{"formula": "tetragonal Rb2SeCl4I2", "sg": "I4/m, No. 87", "xc": "DFT-r2SCAN", "remark": "without LO-TO splitting", "highest Γ-point phonon frequency [cm-1]": 260}
{"formula": "Ni5Pd3Ag2", "sg": "C2", "xc": "DFT-HSE06", "remark": "doubtful: the cell isn't fully relaxed", "heat of formation [eV/atom]": -0.11}
{"formula": "rhombohedral TiAlO3", "sg": "R-3, No. 148", "xc": "PBEsol+SOC", "net magnetic moment μ [μ_B/atom]": 0.20}
{"formula": "tetragonal Zr2LiAu", "sg": "P4/mmm, No. 123", "xc": "PET-MAD-S 1.6 (machine-learned potential)", "remark": "doubtful: it relaxed to a cell whose proportions differ from the given one's by over 8%", "elastic tensor component C44 [GPa]": 54.98, "polycrystalline Poisson's ratio ν (Hill average)": 0.377, "longitudinal wave velocity of the polycrystalline aggregate [km/s]": 4.183, "polycrystalline transverse sound velocity [km/s]": 1.857, "Debye temperature from elastic constants [K]": 234.1}
{"formula": "tetragonal Ti3BC3", "sg": "P4/mmm, No. 123", "xc": "DFT-HSE06", "bulk modulus B [GPa]": 241}
{"formula": "rhombohedral Al7As5Sb2", "sg": "R3m, No. 160", "case": "3 GPa", "xc": "HISS", "V/N [Å3/atom]": 23.5}
{"formula": "rhombohedral BaCN2", "sg": "R-3m, No. 166", "case": "(0001)-plane biaxial strain: -1%", "xc": "PET-OMat-S (machine-learned potential)", "V/N [Å3/atom]": 20.8}
{"formula": "triclinic LuMoO4Br", "sg": "P-1, No. 2", "case": "+0.8% [001] uniaxial strain", "xc": "DFT-HSE06", "remark": "without LO-TO splitting", "highest Γ-point phonon frequency [cm-1]": 989}
{"formula": "NiAlP", "sg": "F-43m", "xc": "BLYP", "V/N [Å3/atom]": 14.5}
{"formula": "rhombohedral In3GaP3Sb", "sg": "R3m, No. 160", "case": "+3% [1-100] uniaxial strain", "xc": "DFT-r2SCAN", "lowest zone-center optical phonon frequency (negative if imaginary) [cm-1]": 39.50}
{"formula": "RbNaTe", "sg": "P4/nmm", "xc": "PBEsol+D3(BJ)+SOC", "remark": "doubtful", "hole eff. mass (directional harmonic avg.) [m_0]": 0.878}
{"formula": "trigonal Si3C", "sg": "P-3m1, No. 164", "xc": "HSE12s", "remark": "without LO-TO splitting", "highest Γ-point phonon frequency [cm-1]": 796}
{"formula": "tetragonal ZrTi2Ru", "sg": "P4/mmm, No. 123", "xc": "DFT-PBEsol", "bulk modulus B [GPa]": 145}
{"formula": "AlGa2PAs2", "sg": "I-4m2", "xc": "r2SCAN+D4", "lowest zone-center optical phonon frequency (negative if imaginary) [cm-1]": 87.66, "mean clamped-ion dielectric constant": 9.532, "n_avg (long-wavelength limit, mean over directions)": 3.087}
{"formula": "SrGaN", "sg": "P4/nmm", "case": "-1% uniaxial strain along [100]", "xc": "DFT-HSE06", "DOS near E_F (about ±0.2 eV) [states/eV per atom]": 0.149, "ΔE vs. the undeformed cell [meV per atom]": 0.632, "axial stress under uniaxial loading (tensile positive) [GPa]": -1.090}
{"formula": "Li3SbO4", "sg": "P-43n", "xc": "DFT-r2SCAN", "V/N [Å3/atom]": 11.0, "expt.": "Li3SbO4 (P2/c): volume = 9.49 Å³/atom (293 K, diffraction)"}
{"formula": "tetragonal ordered Ga0.2Al0.8P", "sg": "I-4m2, No. 119", "xc": "SCAN", "hole eff. mass (directional harmonic avg.) [m_0]": 0.336}
{"formula": "tetragonal LiFe2SiP", "sg": "I4mm, No. 107", "xc": "SevenNet-l3i5 (machine-learned potential)", "G_VRH [GPa]": 57.38, "Hill-averaged Young's modulus [GPa]": 153.0, "elastic tensor component C11 [GPa]": 229.3, "elastic tensor component C12 [GPa]": 109.0, "elastic tensor component C13 [GPa]": 121.7, "elastic tensor component C33 [GPa]": 214.6}
{"formula": "Ga5P3Sb2", "sg": "I-4m2", "xc": "PET-OMat-S (machine-learned potential)", "elastic tensor component C44 [GPa]": 45.37, "polycrystalline Poisson's ratio ν (Hill average)": 0.247, "calculated Vickers hardness (empirical relation) [GPa]": 5.447, "longitudinal wave velocity of the polycrystalline aggregate [km/s]": 4.786, "polycrystalline transverse sound velocity [km/s]": 2.774, "Debye temperature from elastic constants [K]": 316.6}
{"formula": "hexagonal WNi2", "sg": "P6/mmm, No. 191", "xc": "MACE-MPA-0 (machine-learned potential)", "remark": "without LO-TO splitting", "highest Γ-point phonon frequency [cm-1]": 281}
{"formula": "NiAs-type NbS", "sg": "P63/mmc, No. 194", "case": "+1% [1-100] uniaxial strain", "xc": "DFT-PBEsol", "V/N [Å3/atom]": 15.2, "expt.": "unstrained NbS (P63/mmc): volume = 15.42 Å³/atom (diffraction)"}
{"formula": "cubic Sr2ScNbO6", "sg": "Fm-3m, No. 225", "xc": "vdW-DF2", "V/N [Å3/atom]": 14.1}
{"formula": "HfTaNb2Ge2", "sg": "I4mm", "xc": "r2SCAN+SOC", "heat of formation [eV/atom]": -0.52}
{"formula": "tetragonal ordered Cd0.4Zn0.6Te", "sg": "I-4m2, No. 119", "case": "shear strain of +1.2% between the [100] and [001] directions", "xc": "DFT-HSE06", "lowest zone-center optical phonon frequency (negative if imaginary) [cm-1]": 33.94}
{"formula": "In3AlAs4", "sg": "P3m1", "xc": "DFT-r2SCAN", "lowest zone-center optical phonon frequency (negative if imaginary) [cm-1]": 38.31, "mean κ_lat (T = 300 K) [W m-1 K-1]": 18.77, "κ_lat ⊥ c at room temperature [W m-1 K-1]": 20.69, "lattice thermal conductivity (κ_xx + κ_yy + κ_zz)/3 at room temperature with one isotope per element [W m-1 K-1]": 18.80}
{"formula": "cubic TiNi2", "sg": "Fd-3m, No. 227", "xc": "RPA@r2SCAN", "heat of formation [eV/atom]": -0.31}
{"formula": "tetragonal CdHfN2", "sg": "I41/amd, No. 141", "xc": "DFT (LDA)", "heat of formation [eV/atom]": -1.03}
{"formula": "trigonal TiSn3S6Te2", "sg": "P3m1, No. 156", "xc": "optPBE-vdW", "calculated electronic band gap [eV]": 0.00}
{"formula": "trigonal NbSnSSe3", "sg": "P3m1, No. 156", "xc": "rVV10", "heat of formation [eV/atom]": -0.46}
{"formula": "monoclinic Be2Cd2Se3S", "sg": "Cm, No. 8", "xc": "DFT-r2SCAN", "static dielectric constant κ": 9.5}
{"formula": "cubic PtGaGe", "sg": "F-43m, No. 216", "xc": "PET-OMat-S (machine-learned potential)", "bulk modulus B [GPa]": 110}
{"formula": "rhombohedral NaBi2TaO6", "sg": "R3, No. 146", "case": "(10-10)-plane biaxial strain: -1.5%", "xc": "SevenNet-l3i5 (machine-learned potential)", "ΔE vs. the undeformed cell [meV per atom]": 1.708, "mean in-plane stress σ_∥ (positive = tensile) [GPa]": -1.244}